DFT results

* BaPdAlIn in R3m, #160: PET-MAD-S 1.6 (machine-learned potential) E<sub>form</sub> -0.61 eV atom⁻¹
* CN2Nb2W in Pm, No. 6: r2SCAN meta-GGA volume per atom 10.8 A^3/atom
* In4AlP3As2 in R3m: DFT (PBEsol) lowest q = 0 optical phonon frequency ν<sub>opt</sub> (minus sign if imaginary) 33.34 cm⁻¹, lattice thermal conductivity (κ<sub>xx</sub> + κ<sub>yy</sub> + κ<sub>zz</sub>)/3 at room temperature 16.84 W m⁻¹ K⁻¹, lattice thermal conductivity κ<sub>⊥</sub> (normal to c) at room temperature 18.46 W m⁻¹ K⁻¹, c-axis component of the lattice thermal conductivity tensor at room temperature 13.58 W m⁻¹ K⁻¹, mean κ<sub>lat</sub> of the monoisotopic crystal at room temperature 16.87 W m⁻¹ K⁻¹
* La<sub>2</sub>AuAl<sub>7</sub> in P-4m2, #115, on the lattice of Sr2AuAl7: SCAN (remark: doubtful) average DOS within approximately ±0.2 eV of the Fermi level 0.280 states/eV per atom
* Cu<sub>3</sub>HgAl<sub>8</sub> in Pm-3m, #221: DFT (PBEsol) bulk modulus B<sub>0</sub> 97 GPa
* SbAuNiSn in P3m1, #156: DFT (PBEsol) lowest q = 0 optical phonon frequency ν<sub>opt</sub> (minus sign if imaginary) 78.15 cm⁻¹, phonon contribution to the basal-plane electrical resistivity at room temperature 9.938 μΩ-cm, phonon-limited resistivity along the c axis at room temperature 19.03 μΩ-cm, electron-phonon coupling parameter 0.349, conduction-electron mean free path at room temperature 10.52 nm
* NbPt in Pmma: DFT-LDA volume per atom 15.8 A^3/atom
* W4Se5STe2 in P1: HISS (remark: doubtful: it includes the strain energy of another functional's geometry) formation energy referenced to the Cm phases of W<sub>2</sub>S<sub>3</sub>Te and W<sub>2</sub>Se<sub>3</sub>Te 3.355 meV/atom
* Al<sub>2</sub>SiTe in I-42d, #122, +1.5% shear strain between [001] and [100]: HSE06 hybrid DFT calculated VBM–CBM gap 1.56 eV
* VRuIrGa in F-43m, #216: DFT-LDA lowest q = 0 optical phonon frequency ν<sub>opt</sub> (minus sign if imaginary) 171.7 cm⁻¹
* CdZn3Se3Te in Cm, +3% uniaxial strain along [001]: DFT (PBEsol) lowest q = 0 optical phonon frequency ν<sub>opt</sub> (minus sign if imaginary) 29.37 cm⁻¹
* In2GaN3 in P-3m1, -1.5% uniaxial strain along [0001]: DFT-LDA ΔE vs. the undeformed cell 3.109 meV/atom, uniaxial stress σ (positive in tension) -5.520 GPa
* SrY2O4 in Fd-3m: GAM average ε<sub>∞</sub> 3.643, n<sub>∞</sub> (orientational average) 1.909, optical birefringence (extraordinary minus ordinary) 0.000
* ordered CdSe<sub>0.5</sub>Te<sub>0.5</sub> in R3m, #160, +1% uniaxial strain along [0001]: r2SCAN meta-GGA calculated minimum direct band gap 0.598 eV
* Sn<sub>3</sub>GeSi<sub>10</sub> in R3m, #160: MACE-MPA-0 (machine-learned potential) bulk modulus B<sub>0</sub> 74 GPa
* Ti<sub>4</sub>CAs<sub>2</sub>N in P-3m1, #164: HSE06 hybrid DFT (remark: doubtful: it includes the strain energy of another functional's geometry) E<sub>form</sub> -1.22 eV atom⁻¹
* TaRu<sub>2</sub> in I4/mmm, #139: r2SCAN meta-GGA volume per atom 15.1 A^3/atom
* WRuAl<sub>2</sub> in Cmcm, #63: HSE06 hybrid DFT calculated VBM–CBM gap 0.00 eV
* Li<sub>3</sub>ErBi<sub>2</sub> in P-3m1, #164: DFT (PBEsol) average DOS within approximately ±0.2 eV of the Fermi level 1.333 states/eV per atom, DOS spin polarization near E<sub>F</sub> -86.34 %, maximum spin magnetic moment on a single atom 2.540 μ_B
* Hf<sub>3</sub>Rh<sub>6</sub>Zn<sub>2</sub>Ga in Immm, #71, at 5 GPa: r2SCAN meta-GGA lattice parameter a 4.364 Å, b 6.224 Å, unit cell dimension c 13.08 Å, crystallographic density D<sub>x</sub> 12.65 g/cm³, average distance from each atom to its closest neighbor 2.672 Å, d<sub>min</sub>(Zn–first shell) 2.683 Å
* KLuTe<sub>2</sub> in R-3m, #166: AM05 conduction-band effective mass 0.43 m_e
* Ni<sub>2</sub>SiO<sub>4</sub> spinel: DFT-LDA (remark: doubtful: it includes the strain energy of another functional's geometry) E<sub>form</sub> -1.69 eV atom⁻¹; vs experimental value: formation enthalpy -1390 kJ/mol (powder, 298.15 K)
* Ti<sub>2</sub>Pt<sub>2</sub>Ni<sub>2</sub>InAl in P-4m2, #115, +1% uniaxial strain along [001], other dimensions held: r2SCAN meta-GGA average distance from each atom to its closest neighbor 2.630 Å, d<sub>min</sub>(Al–first shell) 2.574 Å, maximum distance from Al to its first-shell neighbors 2.601 Å
* Cs2TaOI4Br in I4mm: SevenNet-l3i5 (machine-learned potential) volume per atom 44.0 A^3/atom
* Ca2V2O7 in C2/m: r2SCAN meta-GGA E<sub>form</sub> -3.04 eV atom⁻¹; vs experimental value: Ca2V2O7 (P-1): formation enthalpy -3083 kJ/mol (298 K, Kubaschewski's thermochemical tables)
* Ag<sub>2</sub>Rh<sub>5</sub> in I4/mmm, #139, +2% uniaxial strain along [001]: r2SCAN meta-GGA lattice parameter a 2.705 Å, unit cell dimension c 28.33 Å, crystallographic density D<sub>x</sub> 11.70 g/cm³, average distance from each atom to its closest neighbor 2.672 Å, d<sub>min</sub>(Ag–first shell) 2.705 Å, maximum distance from Ag to its first-shell neighbors 2.984 Å
* ordered Cd<sub>0.5</sub>Hg<sub>0.5</sub>S in Pmc2<sub>1</sub>, #26: MACE-MPA-0 (machine-learned potential) volume per atom 26.7 A^3/atom
* Ga<sub>3</sub>AlP<sub>2</sub>Sb<sub>2</sub> in P3m1, #156, +2% uniaxial strain along [11-20], other dimensions held: r2SCAN meta-GGA (remark: without LO-TO splitting) highest optical phonon frequency at Γ 421 cm⁻¹
* RbMgRhH<sub>6</sub> in F-43m, #216: RPA@r2SCAN E<sub>form</sub> -0.13 eV atom⁻¹
* CuMn<sub>2</sub>InS<sub>4</sub> in I-42m, #121: HSE06 hybrid DFT total magnetic moment per atom 0.00 Bohr magnetons per atom
* Na<sub>3</sub>LiB<sub>2</sub>F<sub>10</sub> in C2/m, #12: r2SCAN+D3(BJ) (remark: doubtful: it includes the strain energy of another functional's geometry) formation energy referenced to the I41/amd phases of Li<sub>2</sub>BF<sub>5</sub> and Na<sub>2</sub>BF<sub>5</sub> -1.313 meV/atom
* La<sub>6</sub>As<sub>2</sub>SbBi<sub>3</sub> in C2/m, #12, at 6 GPa: HISS calculated VBM–CBM gap 0.00 eV